Ba8As5F (space group I-4) by r²SCAN with spin–orbit coupling (remark: The undoped crystal's own electrons and holes change the coefficient by 10 μV/K or more up to 10¹⁸ per cm³ at 900 K, and the second set's often at heavier doping and lower temperature too. Those values hang on the gap, and on giving electrons and holes the same relaxation time. r2SCAN usually makes a gap too narrow. HSE06 gives these bands a gap of 1.40 eV) → undoped Seebeck coefficient (a, 600 K) -66 μV/K
TbOsGa3 (space group Pm-3m), 189Os Mössbauer spectrum by r²SCAN → quadrupole coupling (Os) 1.83 mm/s, field gradient Vzz (Os) 2.56 ×10²¹ V/m², field gradient's asymmetry (Os) 0.00
Sr5Ir6O18 (space group Im-3), 193Ir Mössbauer spectrum by r²SCAN → quadrupole splitting (Ir) -4.26 mm/s, field gradient Vzz (Ir) -27.6 ×10²¹ V/m², field gradient's asymmetry (Ir) 0.01
AuSnTe (space group P2_13), 197Au Mössbauer spectrum by r²SCAN+rVV10 → quadrupole splitting (Au) -0.26 mm/s, field gradient Vzz (Au) -2.43 ×10²¹ V/m², field gradient's asymmetry (Au) 0.00
vertical PbFI/PbI2 heterostructure of monolayers by r²SCAN+rVV10 with HSE06 band edges → electron barrier from the lower sheet into the upper 0.138 eV
MgMnP2O7 (space group P-1) by r²SCAN+U → log moment slope with log volume -0.02
HfFeSi (space group P-62m) by r²SCAN with spin–orbit coupling → magnetic anisotropy constant -1.01 MJ/m³, magnetic anisotropy energy -0.28 meV per magnetic atom
monoclinic BiMnO3 (space group C2/c) by HSE → magnetic moment 0.8 μB per atom; vs observed: saturation moment per atom = 0.72 μB (monoclinic distorted perovskite, ceramic, 5 K, magnetometry)
SiC (space group P6_3mc), conduction electrons by HSE06 with spin–orbit coupling → Seebeck coefficient at 600 K (doping 1e+18 per cm³) -584 μV/K, Seebeck coefficient at 600 K (doping 1e+19 per cm³) -386 μV/K, Seebeck coefficient at 600 K (doping 1e+20 per cm³) -199 μV/K, Seebeck coefficient at 600 K (doping 1e+21 per cm³) -62 μV/K
LaTa3O9 (space group Pnma), temperature: 300 K by r²SCAN → median lifetime (heat carriers along the best direction) 1.6 ps
PaI2Br2 (space group Cmmm) by r²SCAN+rVV10 → theoretical band gap 0.8 eV
Sc contact to CdZnTe2(001) by r²SCAN with HSE06 band edges (remark: this method failed a lab check: a barrier's change between two contacts on one III–V crystal; this method failed a lab check: a barrier's change between two nitrides or other such compounds on Si or Ge) → electron barrier 0.21 eV
C12H16I3KMnO15 (space group P1) by r²SCAN+U+rVV10 shifted to the HSE06 gap → theoretical onset above band gap 0.55 eV, efficiency of an ideal solar cell 0.5 μm thick by direct absorption 3.5 %
Ag4AuGa (space group Amm2), 197Au Mössbauer spectrum by r²SCAN → quadrupole splitting (Au) -0.47 mm/s, field gradient Vzz (Au) -4.42 ×10²¹ V/m², field gradient's asymmetry (Au) 0.16
Ba5Au2Ga (space group I4/mcm), 197Au Mössbauer spectrum by r²SCAN → quadrupole splitting (Au) 1.93 mm/s, field gradient Vzz (Au) 16.1 ×10²¹ V/m², field gradient's asymmetry (Au) 0.91
ZnAs(100)/Lu2O3(100) interface by r²SCAN+rVV10 with HSE06 band edges → valence offset (film less substrate) 3.62 eV, conduction offset (film less substrate) -1.18 eV
MgMnSb (space group P4/nmm) by r²SCAN with spin–orbit coupling → magnetic anisotropy constant 0.15 MJ/m³, magnetic anisotropy energy 0.058 meV per magnetic atom
Sc4AuC2As (space group P-6m2), 197Au Mössbauer spectrum by r²SCAN → quadrupole splitting (Au) 2.06 mm/s, field gradient Vzz (Au) 19.4 ×10²¹ V/m², field gradient's asymmetry (Au) 0.00
AgCuAl2S4 (space group I-42m), manganese dopant on a copper site (MnCu), optimal growth conditions for forming the defect by r²SCAN with HSE06 band edges → formation energy with Fermi level at valence band top (charge +1) -0.68 eV
CoNi2Cu2 (space group P-3m1) by r²SCAN with spin–orbit coupling → orbital moments (spins along a, Co) 0.078 μB
TaO2 (space group I4_1/a) by HSE06 with spin–orbit coupling → undoped conductivity over relaxation time (600 K) 3.2e-05 ×10¹⁸ per Ω m s
amorphous HfSiO4, interstitial Ag, mean over sites by HSE (remark: this method failed its lab check; a learned potential made the glass; only 3 of 6 sites gave a value) → effective correlation energy U (charge +1) 4.19 eV
Cd0.65Zn0.35SnAs2 (space group I-42d), random solid solution by HSE → theoretical band gap with spin-orbit coupling 0.34 eV, theoretical gap bowing 0.11 eV
Fr4NaHg3F12 (space group Im-3m) by r²SCAN → highest NQR line (Hg) 52.0 MHz